We ran PBEsol on alpha-CsCl (Pm-3m) and found that its second-order elastic constant C33 is 37.6 GPa, its second-order elastic constant C44 is 9.0 GPa and its second-order elastic constant C66 is 9.0 GPa. In the lab, it shows a C44 of 8 GPa (CsCl type, 298 K). When YbP (Fm-3m) is calculated with rVV10, the second-order elastic constant C33 is 168 GPa, the second-order elastic constant C44 is 26.1 GPa and the second-order elastic constant C66 is 26.1 GPa. Experiment gives it a C44 of 62 GPa (NaCl structure, single crystal, Brillouin scattering). We ran optB86b-vdW on D03 GaFe3 and found that its second-order elastic constant C33 is 204 GPa, its second-order elastic constant C44 is 142 GPa and its second-order elastic constant C66 is 142 GPa. We ran vdW-DF3-opt2 on fluorite-type Ga2Au and found that its second-order elastic constant C33 is 85.2 GPa, its second-order elastic constant C44 is 22.1 GPa and its second-order elastic constant C66 is 22.1 GPa. We ran LAK on 1T-TiSe2 (P-3m1) and found that its second-order elastic constant C33 is 28.4 GPa, its second-order elastic constant C44 is 6.5 GPa and its second-order elastic constant C66 is 43.1 GPa. Experiment gives TiSe2 (P-3m1) a C33 of 39 GPa, a C44 of 14.3 GPa and a C66 of 39 GPa (trigonal, single crystal, inelastic neutron scattering). When scheelite-type HfGeO4 is calculated with PBEsol, the second-order elastic constant C33 is 338 GPa, the second-order elastic constant C44 is 77.5 GPa and the second-order elastic constant C66 is 96.9 GPa. When V6O13 (C2/m) is calculated with r2SCANh, the second-order elastic constant C33 is 280 GPa, the second-order elastic constant C44 is 64.4 GPa and the second-order elastic constant C66 is 56.2 GPa. When cubic Hf3N4 is calculated with PBE0, the second-order elastic constant C33 is 425 GPa, the second-order elastic constant C44 is 121 GPa and the second-order elastic constant C66 is 121 GPa. When CaZn2 (Imma) is calculated with vdW-DF3-opt2, the second-order elastic constant C33 is 71.8 GPa, the second-order elastic constant C44 is 22.4 GPa and the second-order elastic constant C66 is 16.6 GPa. When ferroelectric NaNO2 is calculated with revTPSS, the second-order elastic constant C33 is 57.0 GPa, the second-order elastic constant C44 is 12.4 GPa and the second-order elastic constant C66 is 10.1 GPa. We ran BLYP on face-centered cubic Al and found that its second-order elastic constant C33 is 74.9 GPa, its second-order elastic constant C44 is 10.3 GPa and its second-order elastic constant C66 is 10.3 GPa. In the lab, Al (Fm-3m) shows a C44 of 28.2 GPa (fcc, 298 K). When Sn3Ce (Pm-3m) is calculated with optB88-vdW, the second-order elastic constant C33 is 85.2 GPa, the second-order elastic constant C44 is 38.9 GPa and the second-order elastic constant C66 is 38.9 GPa. When omega-WB2 is calculated with r2SCAN, the second-order elastic constant C33 is 716 GPa, the second-order elastic constant C44 is 242 GPa and the second-order elastic constant C66 is 238 GPa. We ran r2SCAN+rVV10 on rock-salt CeS and found that its second-order elastic constant C33 is 208 GPa, its second-order elastic constant C44 is 26.5 GPa and its second-order elastic constant C66 is 26.5 GPa. When HoMnO3 (P63cm) is calculated with PBE, the second-order elastic constant C33 is 314 GPa, the second-order elastic constant C44 is 91.9 GPa and the second-order elastic constant C66 is 56.5 GPa. We ran AM05 on zinc-blende CdS (F-43m) and found that its second-order elastic constant C33 is 72.4 GPa, its second-order elastic constant C44 is 27.7 GPa and its second-order elastic constant C66 is 27.7 GPa. We ran vdW-DF3-opt2 on FeOCl (Pmmn) and found that its second-order elastic constant C33 is 35.2 GPa, its second-order elastic constant C44 is 13.1 GPa and its second-order elastic constant C66 is 46.9 GPa. We ran BEEF-vdW on powellite (MoCaO4) and found that its second-order elastic constant C33 is 103 GPa, its second-order elastic constant C44 is 30.2 GPa and its second-order elastic constant C66 is 36.6 GPa. As measured, it has a C33 of 127 GPa (powellite, single crystal, 298 K), a C44 of 36.9 GPa (single crystal, 293 K) and a C66 of 45.58 GPa (tetragonal, single crystal, 298 K). When rock-salt YbSe is calculated with r2SCAN+D4, the second-order elastic constant C33 is 154 GPa, the second-order elastic constant C44 is 32.8 GPa and the second-order elastic constant C66 is 32.8 GPa. When pyrite FeS2 (Pa-3) is calculated with HSEsol, the second-order elastic constant C33 is 422 GPa, the second-order elastic constant C44 is 130 GPa and the second-order elastic constant C66 is 130 GPa. When it is measured, the C44 is 109 GPa (single crystal, ultrasonic). We ran PBE on C54 TiSi2 (Fddd) and found that its second-order elastic constant C33 is 398 GPa, its second-order elastic constant C44 is 71.7 GPa and its second-order elastic constant C66 is 114 GPa. When CuBiOSe (P4/nmm) is calculated with LDA, the second-order elastic constant C33 is 110 GPa, the second-order elastic constant C44 is 35.2 GPa and the second-order elastic constant C66 is 48.1 GPa. When NaVSi2O6 (C2/c) is calculated with PBE, the second-order elastic constant C33 is 253 GPa, the second-order elastic constant C44 is 59.1 GPa and the second-order elastic constant C66 is 87.6 GPa. We ran rev-vdW-DF2 on MgBaF4 (Cmc2_1) and found that its second-order elastic constant C33 is 95.9 GPa, its second-order elastic constant C44 is 23.0 GPa and its second-order elastic constant C66 is 31.3 GPa.